Computed values

WMoS3Se [P3m1, No. 156] | optB88-vdW | volume 19.2 A^3/atom
Ni3Ga2Sb2 [C2/m, No. 12] | DFT-PBE | a 12.28 angstrom | unit-cell parameter b 3.826 angstrom | length of lattice vector c 5.698 angstrom | mass density 7.676 g/cm^3 | average nearest-neighbour interatomic distance 2.442 angstrom | β (conventional cell) 115.3 °
MgTiO3 [Pm-3m] | SCAN (remark: without LO-TO splitting) | maximum zone-center phonon frequency (no LO-TO splitting) 653 cm⁻¹; vs observed: MgTiO3 (R-3): highest zone-centre phonon = 714 cm⁻¹ (powder, 293 K, Raman spectroscopy)
ZrTiMo2Si8 [Pm, No. 6] | PET-OMAD-S (machine-learned potential) | Voigt–Reuss–Hill shear modulus 68.81 GPa | modulus of elasticity (Hill average) 178.6 GPa | Hill-averaged Poisson ratio 0.298 | longitudinal sound speed in the polycrystalline material 6.686 km s⁻¹ | transverse acoustic velocity vT in polycrystalline form 3.588 km s⁻¹ | elastic Debye temperature θD 490.5 K
YSc2Al3N6 [C2/m, No. 12], (001) plane strained biaxially by +2% | DFT (LDA) | conduction-band effective mass 0.36 m0
SrHF [F-43m, No. 216] | PW91 | orientationally averaged electronic relative permittivity εr,∞ 2.761 | orientationally averaged refractive index in the long-wavelength limit 1.662 | ne − no 0.000
SnSiGe2 [P3m1, No. 156], P3m1 ordered phase, 33% dissimilar pairs | DFT-PBE | volume 25.8 A^3/atom
ZnGeN2 [P21/c, No. 14] | HSE06@PBE | calculated min. direct gap 2.934 eV; vs observed: ZnGeN2 (Pna21): band gap = 3.2 eV
CrZnSSe [Cm, No. 8] | DFT-PBE (remark: not the ground state) | DOS within ~0.4 eV of EF 0.533 states/eV per atom | largest local magnetic moment (spin contribution) 3.144 Bohr magnetons
Ti2HfCN2 [I4/mmm, No. 139] | DFT-PBE (remark: doubtful: it includes the strain energy of another functional's geometry) | E_form -1.57 eV per atom
In2CS [R3m] | DFT-PBEsol | volume 20.6 A^3/atom
MgGdIr4 [F-43m, No. 216] | DFT-PBEsol | mass density 15.47 g/cm^3 | average nearest-neighbour interatomic distance 2.769 angstrom | a 7.418 angstrom | mean distance between the iridium site and the 6 closest atoms 2.623 angstrom
Sb2POI [P4/nmm] | DFT-PBEsol | E_form -0.54 eV per atom
rutile HfO2 | DFT-PBEsol | volume 12.5 A^3/atom; vs observed: HfO2 (P21/c): volume = 11.53 Å³/atom (diffraction)
Y4Sc3InN8 [P2/m], +1% uniaxial strain along [001] | DFT-PBEsol | calculated energy gap 0.32 eV
InCoO3 [Pm-3m, No. 221] | SevenNet-l3i5 (machine-learned potential) | bulk modulus B 259 GPa
Ga4Se3S [P3m1, No. 156] | PET-OMAD-S+D3(BJ) (machine-learned potential) | volume 22.1 A^3/atom
alpha-CsPbI3 [Pm-3m, No. 221] | SevenNet-0 (machine-learned potential) | ΔE (vs. Pnma phase) 56.44 meV atom⁻¹
ScTiCu2 [P4/mmm], -2.4% biaxial strain in the (001) plane | DFT-PBEsol | volume 15.0 A^3/atom
Hf2Ti3C5 [R-3m, No. 166] | DFT-PBE | DOS within ~0.2 eV of EF 0.156 states/eV per atom
Ti2AgAl5 [P2, No. 3] | EAM (force field) | volume 17.3 A^3/atom
Er4NiGa12 [Im-3m, No. 229] | DFT-PBE | volume 18.4 A^3/atom
TiMoN2 [P-6, No. 174] | WC (remark: doubtful: it includes the strain energy of another functional's geometry) | E_form -1.26 eV per atom
TaTiN2 [Imm2, No. 44], (010) plane strained biaxially by +3% | PET-OMat-S (machine-learned potential) | E_strained − E_unstrained 36.77 meV atom⁻¹ | mean in-plane normal stress in the tension-positive convention 18.10 GPa
1T-TaSe2 [P-3m1], +1% biaxial strain in the (0001) plane | rev-vdW-DF2 | DOS within ~0.2 eV of EF 0.542 states/eV per atom | average Fermi velocity 5.031 10⁵ m/s | E_strained − E_unstrained 2.024 meV atom⁻¹ | mean in-plane normal stress in the tension-positive convention 1.494 GPa
ZrWAlC [P-3m1, No. 164], P3m1 ordered phase, 0% dissimilar pairs | DFT-PBEsol | volume 14.9 A^3/atom
HfTiC2O8 [I-4m2, No. 119], under 1.5 GPa pressure | vdW-DF-cx | calculated energy gap 2.30 eV
Hf3Ti2Si3 [P63/mcm, No. 193] | PET-OMAD-S (machine-learned potential) | c44 67.94 GPa | Hill-averaged Poisson ratio 0.257 | longitudinal sound speed in the polycrystalline material 5.120 km s⁻¹ | transverse acoustic velocity vT in polycrystalline form 2.927 km s⁻¹ | elastic Debye temperature θD 379.1 K
FeNiB2 [Amm2], +0.75% shear strain between [001] and [010] | DFT-r2SCAN | calculated energy gap 0.00 eV
CdZnW2O8 [P2, No. 3], (010) plane strained biaxially by +1.5% | DFT-PBEsol | conduction-band effective mass 1.89 m0
SnSc2Te4 [R-3m, No. 166] | rev-vdW-DF2 | E_form -0.91 eV per atom
Ta2N [P-3m1, No. 164], ε_[0001] = -3.6%, uniaxial | DFT-PBE | DOS within ~0.2 eV of EF 0.347 states/eV per atom | average Fermi velocity 6.795 10⁵ m/s